Computed values

Within PBE0, LiAgBeSiS4 in I-4 is found to have a calculated energy gap of 4.51 eV.

Within r2SCAN meta-GGA, a (210)-oriented cubic TiMg6O8 surface in Fm-3m, #225 is found to have a surface formation energy of 1.71 J/m².

Within r2SCAN meta-GGA, orthorhombic Ba3O6S in Cmc21, #36 is found to have a mass per unit volume of 4.53 g/cc, a formation energy ΔEcp relative to the most competing phases of 44 meV per atom and a cohesive energy per atom of 5.14 eV per atom.

Within r2SCAN+rVV10, monoclinic Rh2AlS4 in C2/m, #12 is found to have a formation energy of -0.72 eV per atom.

Within r2SCAN meta-GGA, orthorhombic Al6Ca2O11 in Pnnm, #58 is found to have a bulk modulus B of 109 GPa.

Within HSE06 hybrid DFT, triclinic TaGaF6 in P1, #1 is found to have a calculated energy gap of 5.37 eV.

monoclinic Ta3Bi2RbCs2O12 in Cm, #8 was studied in r2SCAN+rVV10, where its mass per unit volume equals 6.31 g/cc and its cohesive energy per atom equals 5.78 eV per atom.

Within r2SCAN+rVV10, a (112)-oriented tetragonal Ga2GeTe surface in I-42d, #122 (remark: may be polar) is found to have a surface formation energy of 0.87 J/m².

Within r2SCAN meta-GGA, a (10-12)-oriented hexagonal TaAl3N4 surface in P63/mmc, #194 is found to have a surface formation energy of 2.47 J/m².

CoNi3 in I4/mmm was studied in r2SCAN meta-GGA, where its magnetic moment per atom equals 0.99 μ_B/atom. As measured, Co0.25Ni0.75 (alloy, fcc, Fm-3m) has a saturation moment per atom of 0.876 μB (298 K).

The (0001) surface of RuAl2 in P6222 was studied in r2SCAN meta-GGA, where its WF equals 4.58 eV.

rhombohedral ordered CoSe0.5S1.5 in R-3, #148 was studied in r2SCAN meta-GGA, where its shear modulus equals 63 GPa and its modulus of elasticity equals 158 GPa.

Within HSE06 hybrid DFT, monoclinic Ga16In7LaN24 in Pm, #6 is found to have a magnetic moment per atom of 0.00 μ_B/atom.

cubic Al2Gd in Fd-3m, #227 was studied in r2SCAN meta-GGA, where its formation energy equals -0.57 eV per atom.

Within r2SCAN+rVV10, ZrSe2 in Fd-3m is found to have a magnetic moment per atom of 0.00 μ_B/atom.

Within r2SCAN meta-GGA, orthorhombic In2SrS4 in Cccm, #66 is found to have an average volume per atom of 26.3 Å^3/atom. Experiment gives In2SrS4 (Fddd) a volume of 25.66 Å³/atom (diffraction).

Within r2SCAN meta-GGA, trigonal MnSr3Ge2O9 in P-3m1, #164 is found to have a maximum local magnetic moment of 2.45 μB, a magnetization of 0.00 T and an energetic preference for ferromagnetism over the lowest-lying alternative ordering of -8 meV per magnetic atom.

Within HSE06 hybrid DFT, natisite-type TiNa2GeO5 is found to have an average volume per atom of 12.7 Å^3/atom. When TiNa2GeO5 (P4/nmm) is measured, the volume is 12.71 Å³/atom (diffraction).

SrSi4O9 in Ima2 was studied in r2SCAN meta-GGA, where its formation energy equals -3.07 eV per atom.

Within r2SCAN+rVV10, against HSE06's band edges, a P atom occupying a S lattice site (P_{S}) in monoclinic Y6BaK4S12 in C2/m, #12 is found to have a donor level below the CBM of 2.41 eV, a dopant acceptor ionization energy EA − EV of 1.23 eV and a deepest defect energy level (above the VBM or below the CBM, whichever is closer) of 1.23 eV.

Within RPBE, a (010)-oriented orthorhombic GeIr2O6 surface in Cmmm, #65 is found to have an O adsorption energy (RPBE) of 3.43 eV.

Within r2SCAN+rVV10, rhombohedral Zr3Y5N8 in R-3m, #166 is found to have a magnetic moment per atom of 0.00 μ_B/atom.

Within r2SCAN meta-GGA, orthorhombic CrB2 in Pbam, #55 is found to have a shear modulus of 136 GPa and a modulus of elasticity of 329 GPa. Experiment gives CrB2 (P6/mmm) a shear modulus of 175 GPa (single crystal, 300 K, rectangular parallelepiped resonance) and a Young's modulus of 540 GPa.

Within HSE06 hybrid DFT, tetragonal AlZn2CuSe4 in I-42m, #121 is found to have a calculated smallest direct gap of 2.19 eV, a calculated band gap in the presence of spin-orbit coupling of 2.13 eV, a mass per unit volume of 4.95 g/cc and a formation energy ΔEcp relative to the most competing phases of 1 meV per atom.

a (0001)-oriented hexagonal Pb3Zr6C4 surface in P-6m2, #187 was studied in DFT (PBEsol), where its surface formation energy equals 0.42 J/m².

Within r2SCAN+U, monoclinic Cu3O4 in C2/m, #12 is found to have a shear modulus of 35 GPa and a modulus of elasticity of 95 GPa.

monoclinic Ta8AsS in C2/m, #12 was studied in r2SCAN meta-GGA, where its magnetic moment per atom equals 0.00 μ_B/atom.

Within r2SCAN meta-GGA, the (331) surface of FeN in F-43m (remark: may be polar) is found to have a surface formation energy of 1.75 J/m².

Within the study of a defect (r2SCAN, against HSE06's band edges), an interstitial H atom (H_{i}) in tetragonal Cu3AgI4 in I-42m, #121 is found to have a defect formation energy (DFE) with EF at the center of the band gap, under defect-favoring growth conditions of 1.37 eV.

Within HSE06 hybrid DFT, triclinic AlGaYNdO6 in P-1, #2 (remark: 4f levels left out) is found to have a calculated energy gap of 6.59 eV.

Within r2SCAN meta-GGA, BaPbSi3O9 in P-6c2 is found to have a magnetic moment per atom of 0.00 μ_B/atom.

monoclinic CoCa3NaO6 in C2/c, #15 was studied in HSE06 hybrid DFT, where its calculated energy gap equals 1.99 eV.